Compound; Space group; System; Theory; Remark; Result; observed
MgCd2Hg2Se5; R3m; -; r2SCAN; -; ΔE_f -0.69 eV per atom; -
SrRhIrGe2; I-4m2, tetragonal; -; HSE06; -; cell volume per atom 18.9 Å³/atom; -
Ta3As; Pm-3n, cubic; in the V3As lattice; revTPSS; doubtful; N(E) within ~0.2 eV of E_F 0.353 states/eV per atom; -
SrAgAl6; P4/mmm; -; AM05; -; calculated energy band gap 0.00 eV; -
ScAgTe2; R3m, rhombohedral; -; PBEsol on HSE06 bands with spin–orbit coupling; -; "mean mobility of electrons over crystal directions at 300 K 57.97 cm²/Vs; mobility of electrons within the basal plane at T = 300 K 60.81 cm²/Vs; c-axis component of the electron mobility tensor at 300 K 52.29 cm²/Vs; one-third of the trace of the hole mobility tensor at 300 K 313.7 cm²/Vs; in-plane (ab) hole mobility at 300 K 365.4 cm²/Vs; mobility of holes in the c direction at 300 K 210.4 cm²/Vs"; -
CaAl4; I4/mmm, tetragonal; -; PBEsol+D3; -; N(E) within ~0.2 eV of E_F 0.325 states/eV per atom; -
FeTaO4; I-4m2, tetragonal; -3.6% biaxial (001) strain at constant perpendicular cell length; PBEsol; doubtful: the result may have an error that comes from the set-up or the analysis; highest spin magnetic moment among all atomic sites 3.410 Bohr magnetons; unstrained FeTaO4 (P42/mnm): ordered moment = 2.96 μB (for Fe, 77 K)
ordered HgS0.6Te0.4; R3m, rhombohedral; -; PBEsol; -; ΔE_f -0.14 eV per atom; -
Pd4NiAu; P4/mmm; -; EAM (force field); -; "VRH shear modulus G 43.18 GPa; E_Hill 119.7 GPa; elastic modulus C11 244.7 GPa; elastic modulus C12 122.3 GPa; elastic modulus C13 159.6 GPa; elastic modulus C33 197.7 GPa"; -
Li3AgCl4; R3m; +2% biaxial strain in the (0001) plane; r2SCAN; -; "lowest zone-center optical phonon frequency (negative if imaginary) 22.40 cm-1; one-third of the trace of the high-frequency dielectric tensor 2.640; directionally averaged long-wavelength refractive index 1.625; birefringence Δn (n_e − n_o) -0.003"; -
MgV2O6; C2/m, monoclinic; -; PET-OMAD-S (machine-learned potential); -; cell volume per atom 13.1 Å³/atom; volume = 11.28 Å³/atom (diffraction)
ZnCdSn3O8; Cm, monoclinic; under uniaxial strain of +1% in the [010] direction; PBEsol; -; cell volume per atom 13.1 Å³/atom; -
HfMoGe; Pnma, orthorhombic; +1% biaxial (010) strain at constant perpendicular cell length; r2SCAN; -; calculated energy band gap 0.00 eV; -
ordered YHf0.75Zr0.25Pb; C2/m, monoclinic; -; optB88-vdW; -; N(E) within ~0.4 eV of E_F 1.167 states/eV per atom; -
InAu2Sb; R-3m, rhombohedral; -; mBEEF; -; cell volume per atom 22.4 Å³/atom; -
Ge5Si3; Cm; +2% biaxial strain in the (010) plane; mBEEF; -; ⟨σ_∥⟩ (tension positive) 3.333 GPa; -
CaRh3SiGe; P-6m2; -; PBEsol; -; "product of resistivity and electron mean free path along the c direction 6.469 10⁻¹⁶ Ω m²; Voigt-Reuss-Hill Poisson ratio ν_VRH 0.275; polycrystalline longitudinal elastic wave velocity v_l 6.008 km s⁻¹; polycrystalline transverse sound velocity 3.347 km s⁻¹; θ_D from the mean sound velocity 437.4 K"; -
Ta3Cr5; P4/mmm, tetragonal; -; HSE06; -; ΔE_f 0.60 eV per atom; -
NaScS2; R3m, rhombohedral; -; PBEsol; -; "directionally averaged long-wavelength refractive index 2.505; birefringence Δn (n_e − n_o) -0.457"; -
Pt3Au2Cu; P-3m1, trigonal; under uniaxial strain of -1.5% in the [1-100] direction; r2SCAN; -; cell volume per atom 15.4 Å³/atom; -
NaAuC2; P4/mmm, tetragonal; -; LDA; -; ΔE_f 0.45 eV per atom; -
NaErPoTe; R-3m, rhombohedral; -; HSE06; not the ground state; highest spin magnetic moment among all atomic sites 3.015 Bohr magnetons; -
Ca2OPo; P4/nmm, tetragonal; -; PBEsol; -; cell volume per atom 23.2 Å³/atom; -
ordered Ba0.8Sr0.2Te; R-3m, rhombohedral; uniaxial [0001] strain of +3.6%, laterally clamped; r2SCAN; without LO-TO splitting; highest phonon wavenumber at q = 0 (without LO–TO splitting) 141 cm-1; -
LaRu2B2; I4/mmm, tetragonal; -; rMS-RPBEl; -; ΔE_f -0.44 eV per atom; -
KAuF6; R-3; -; LDA; -; orientationally averaged effective hole mass (harmonic average) 3.818 m₀; -
Heusler FeCo2Ge; Fm-3m, cubic; under uniaxial strain of +2.4% in the [110] direction; PBEsol; without LO-TO splitting; highest phonon wavenumber at q = 0 (without LO–TO splitting) 259 cm-1; -
Ti2FeIr2PdAl2; P-4m2; -1% biaxial strain in the (001) plane; AM05; -; net magnetic moment μ 0.07 Bohr magnetons per atom; -
Ba2P2O7; C2/m, monoclinic; -; r2SCAN; -; calculated energy band gap 5.32 eV; -
rhombohedral perovskite LaCuO3; -; -; r2SCAN; -; N(E) within ~0.2 eV of E_F 0.246 states/eV per atom; -
cubic antiperovskite Ca3SnO; -; under uniaxial strain of -3% in the [111] direction; GAM; -; "elastic strain energy 8.076 meV atom⁻¹; σ_uniaxial (tensile > 0) -3.539 GPa"; -
BaPdBiO6; P312, trigonal; -; HSE06; -; calculated energy band gap 0.00 eV; -